Computed values

ordered Zr0.5Ti0.5O2 (No. 13)
functional: HSEsol
theoretical smallest direct gap: 4.326 eV
expt.: Zr0.5Ti0.5O2 (alloy, Pbcn): band gap = 3.65 eV (diffuse reflectance at room temperature)

InS (P63/mmc), sheet, 1 layer
functional: PBE+D3
theoretical smallest direct gap: 2.039 eV
expt.: bulk InS (Pnnm): smallest direct gap = 2.44 eV (single crystal, 300 K, optical measurements)